Simulation summary

CoPd3 in P4/mmm, on the lattice of CoNi3 | PBEsol (remark: doubtful) | largest atomic spin magnetic moment 0.995 μ_B; vs measured: unstrained CoPd3 (phase not stated): ordered moment 2 μB (for Co, neutron diffraction)
YNbO4 in P-4m2, at 6 GPa | HSE06@PBE | theoretical VBM–CBM gap 3.78 eV; vs measured: YNbO4 (monoclinic fergusonite, C2/c) at ambient pressure: band gap 4.56 eV (powder, 300 K, diffuse reflectance)